Compound & Symmetry & System & Functional & Remark & Result & measured \\
\hline
ordered GaP0.5As0.5 & - & (0001)-oriented film, thickness ≈ 13 Å & DFT (PBEsol) & - & a-axis lattice constant 3.916 Å; mean NN distance 2.403 Å; thickness t measured between outermost atomic centres 10.65 Å & - \\
GaSn2Sb & I-42d, no. 122 & point defect Cd_Ga, 1 of 8 replaced & r2SCAN meta-GGA & - & a-axis lattice constant 6.361 Å; c-axis lattice parameter 12.92 Å; average distance from the dopant site to its 4 nearest neighbors 2.754 Å; atomic volume change ΔΩ/Ω_0 1.046 % & - \\
SrZn2F6 & P-31m & - & DFT (PBEsol) & - & a-axis lattice constant 5.323 Å; c-axis lattice parameter 5.193 Å; density 4.330 g/cc; mean NN distance 2.081 Å; average bond length from Zn to its 6 closest atoms 2.037 Å & - \\
TlSbP2S6 & P2_1, no. 4 & - & r2SCAN meta-GGA & - & a-axis lattice constant 6.667 Å; b-axis length 7.896 Å; c-axis lattice parameter 9.697 Å & a = 6.596, b = 7.588, c = 9.669 Å (293 K, powder X-ray diffraction, on the paper's own axes) \\
LaYSc2O6 & Pmn2_1, no. 31 & - & HSE06 hybrid DFT & - & a-axis lattice constant 7.994 Å; b-axis length 5.754 Å; c-axis lattice parameter 5.541 Å & - \\
MgZn2O3 & P3m1, no. 156 & - & r2SCAN meta-GGA & - & a-axis lattice constant 3.250 Å; c-axis lattice parameter 15.49 Å & - \\
Ga2Ge2O7 & C2/m, no. 12 & point defect Nb_Ge, 1 of 6 replaced & r2SCAN meta-GGA & - & a-axis lattice constant 6.464 Å; b-axis length 8.241 Å; c-axis lattice parameter 5.100 Å; average distance from the dopant site to its 4 nearest neighbors 1.865 Å; atomic volume change ΔΩ/Ω_0 5.069 % & - \\
AgCuPS4 & I-4 & - & r2SCAN meta-GGA & - & a-axis lattice constant 5.931 Å; c-axis lattice parameter 8.607 Å & - \\
VIr2Co & P4/mmm, no. 123 & point defect Nb_V, 1 of 8 replaced & r2SCAN meta-GGA & - & a-axis lattice constant 3.775 Å; c-axis lattice parameter 3.633 Å; average distance from the dopant site to its 12 nearest neighbors 2.676 Å; atomic volume change ΔΩ/Ω_0 1.134 % & - \\
ordered Ta0.5Nb0.5W & Pmmm, no. 47 & - & r2SCAN meta-GGA & - & a-axis lattice constant 3.229 Å; b-axis length 4.548 Å; c-axis lattice parameter 4.581 Å & - \\
chalcopyrite MgGeAs2 & - & point defect In_Ge, 1 of 8 replaced & r2SCAN meta-GGA & - & a-axis lattice constant 5.944 Å; c-axis lattice parameter 11.32 Å; average distance from the dopant site to its 4 nearest neighbors 2.616 Å; atomic volume change ΔΩ/Ω_0 1.499 % & - \\
Y2PtPd5 & Pbam & - & DFT (PBEsol) & - & a-axis lattice constant 5.734 Å; b-axis length 11.47 Å; c-axis lattice parameter 4.063 Å & - \\
Co5NiCu2 & Pmm2, no. 25 & - & r2SCAN meta-GGA & - & a-axis lattice constant 2.482 Å; b-axis length 8.203 Å; c-axis lattice parameter 4.293 Å & - \\
Ti3SiCN & P-3m1, no. 164 & point defect O_C, 1 of 8 replaced & r2SCAN meta-GGA & - & a-axis lattice constant 3.011 Å; c-axis lattice parameter 17.70 Å; average distance from the dopant site to its 6 nearest neighbors 2.143 Å; atomic volume change ΔΩ/Ω_0 -0.544 % & - \\
TiMo3S5Se3 & Cm, no. 8 & point defect In_Mo (site 3 of 3), 1 of 6 replaced & r2SCAN+D3(BJ) & - & a-axis lattice constant 25.64 Å; b-axis length 3.305 Å; c-axis lattice parameter 5.736 Å; average distance from the dopant site to its 6 nearest neighbors 2.611 Å; atomic volume change ΔΩ/Ω_0 3.748 % & - \\
BaSn2F5I & Pmma & - & r2SCAN meta-GGA & - & a-axis lattice constant 9.256 Å; b-axis length 4.252 Å; c-axis lattice parameter 9.382 Å & - \\
In3Al2As5 & C2/m & - & r2SCAN meta-GGA & - & a-axis lattice constant 13.02 Å; b-axis length 3.879 Å; c-axis lattice parameter 9.651 Å & - \\
TiMoCu & P4/nmm & - & r2SCAN meta-GGA & - & a-axis lattice constant 3.136 Å; c-axis lattice parameter 8.829 Å & - \\
Sc4BBrCl4 & C2/m & - & r2SCAN meta-GGA & - & a-axis lattice constant 16.09 Å; b-axis length 3.610 Å; c-axis lattice parameter 7.614 Å & - \\
Fe2Si3 & P-3m1, no. 164 & - & r2SCAN meta-GGA & - & a-axis lattice constant 3.807 Å; c-axis lattice parameter 4.634 Å & - \\
Sr3SeF3 & R-3 & - & r2SCAN meta-GGA & - & a-axis lattice constant 7.284 Å; c-axis lattice parameter 21.09 Å & - \\
ordered TiCl1.5I1.5 & Amm2, no. 38 & point defect Sn_Ti, 1 of 8 replaced & r2SCAN+D3(BJ) & doubtful: the cells may differ in a second way, such as a distortion that only some of them made, so their differences needn't come from the stated change & a-axis lattice constant 6.485 Å; b-axis length 11.70 Å; c-axis lattice parameter 6.899 Å; average distance from the dopant site to its 7 nearest neighbors 3.067 Å; atomic volume change ΔΩ/Ω_0 6.134 % & - \\
Zr6RuTe2 & P31m, no. 157 & - & r2SCAN meta-GGA & - & a-axis lattice constant 7.874 Å; c-axis lattice parameter 3.635 Å & - \\
cristobalite-type GeO2 & P4_12_12, no. 92 & point defect Rh_Ge, 1 of 8 replaced & r2SCAN meta-GGA & - & a-axis lattice constant 4.763 Å; c-axis lattice parameter 7.521 Å; average distance from the dopant site to its 4 nearest neighbors 1.902 Å; atomic volume change ΔΩ/Ω_0 -3.457 % & - \\